Computed values

r2SCAN+D3(BJ) predicts that LaOH (R$\bar{3}$m) (remark: without LO-TO splitting) has a top zone-centre optical mode of 942 cm⁻¹.
DFT-HSE06 predicts that Y2Ir2In (Immm) (-1.5% biaxial strain in the (100) plane) (remark: without LO-TO splitting) has a top zone-centre optical mode of 196 cm⁻¹.
PET-OMAD-S (machine-learned potential) gives MgHgBeS$_3$ (Imm2) (remark: without LO-TO splitting) a top zone-centre optical mode of 530 cm⁻¹.
r2SCAN+D3(BJ) gives 3R-WS2 (R3m) (+0.5% uniaxial strain along [11-20]) (remark: without LO-TO splitting) a top zone-centre optical mode of 437 cm⁻¹. As measured, unstrained WS2 (P63/mmc) has a highest zone-centre phonon of 438.3 cm⁻¹ (powder, 300 K, infrared reflectance).
Stillinger-Weber (force field) predicts that CdHgTe$_2$ (R3m) (remark: without LO-TO splitting) has a top zone-centre optical mode of 201 cm⁻¹.
DFT-r2SCAN gives TaNbC$_2$ (Pmmn) (remark: without LO-TO splitting) a top zone-centre optical mode of 651 cm⁻¹.
r2SCAN+D3(BJ)-ATM predicts that NaCuSe (Cmcm) (external pressure of 2 GPa) (remark: without LO-TO splitting) has a top zone-centre optical mode of 320 cm⁻¹.
DFT-r2SCAN predicts that Ti$_3$Mn$_2$Fe (P4/mmm) ((001)-plane biaxial strain: +3%) (remark: doubtful; without LO-TO splitting) has a top zone-centre optical mode of 252 cm⁻¹.
DFT-PBEsol predicts that BaSrPdAg (Amm2) (remark: without LO-TO splitting) has a top zone-centre optical mode of 126 cm⁻¹.
DFT-r2SCAN predicts that wolframite-type nickel(II) molybdate (-2.4% [100] uniaxial strain) (remark: not the ground state; without LO-TO splitting) has a top zone-centre optical mode of 847 cm⁻¹. Measurements on unstrained NiMoO4 (P2/c) find a highest zone-centre phonon of 852 cm⁻¹ (polycrystal, 295 K, Raman spectroscopy).
DFT-PBEsol gives MgZn$_5$S$_4$Te$_2$ (Cm) (constrained to the CdZn$_5$S$_4$Te$_2$ lattice) (remark: without LO-TO splitting) a top zone-centre optical mode of 335 cm⁻¹.
PET-OMat-S (machine-learned potential) predicts that Sc$_2$Ru$_3$Sn (P$\bar{3}$m1) (remark: without LO-TO splitting) has a top zone-centre optical mode of 236 cm⁻¹.
DFT-r2SCAN gives Mg$_2$Zn$_2$SeTe$_3$ (Cm) (remark: without LO-TO splitting) a top zone-centre optical mode of 294 cm⁻¹.
DFT-r2SCAN predicts that Ruddlesden-Popper Sr2TiO4 (I4/mmm) (+0.5% biaxial strain in the (110) plane) (remark: without LO-TO splitting) has a top zone-centre optical mode of 554 cm⁻¹. Measurements on unstrained Sr2TiO4 (I4/mmm) find a highest zone-centre phonon of 578 cm⁻¹ (powder, Raman).
PET-MAD-S 1.6 (machine-learned potential) gives Sc$_5$RuAl$_4$ (P4/mmm) (remark: without LO-TO splitting) a top zone-centre optical mode of 316 cm⁻¹.
DFT-PBEsol gives MnNi$_5$ (Cmmm) (+2.25% shear deformation between [100] and [010]) (remark: without LO-TO splitting) a top zone-centre optical mode of 292 cm⁻¹.
EAM (force field) gives TaPt (P4/nmm) ((100)-plane biaxial strain: -1.5%) (remark: without LO-TO splitting) a top zone-centre optical mode of 143 cm⁻¹.
MACE-MPA-0 (machine-learned potential) gives La$_4$Mg$_3$Ga (R$\bar{3}$m) (+3% strain along [1$\bar{1}$00], no Poisson relaxation) (remark: without LO-TO splitting) a top zone-centre optical mode of 194 cm⁻¹.
DFT-HSE06 gives Cs2PtCl2Br2 (Pmm2) (-3% biaxial strain in the (001) plane, other dimensions held) (remark: without LO-TO splitting) a top zone-centre optical mode of 310 cm⁻¹.
DFT-PBEsol gives K$_2$NaLiSSe (Pmm2) ((100)-plane biaxial strain: +1%) (remark: without LO-TO splitting) a top zone-centre optical mode of 295 cm⁻¹.
DFT-r2SCAN gives Au$_5$Ag (Cmmm) (+1% strain along [010], no Poisson relaxation) (remark: without LO-TO splitting) a top zone-centre optical mode of 143 cm⁻¹.
Stillinger-Weber (force field) predicts that Cd2Hg3Te5 (R3m) (remark: without LO-TO splitting) has a top zone-centre optical mode of 198 cm⁻¹.
DFT-HSE06 gives InGeBi (Cm) (remark: without LO-TO splitting) a top zone-centre optical mode of 98 cm⁻¹.
DFT-HSE06 gives CaHOBr (P6$_3$mc) (remark: without LO-TO splitting) a top zone-centre optical mode of 3779 cm⁻¹.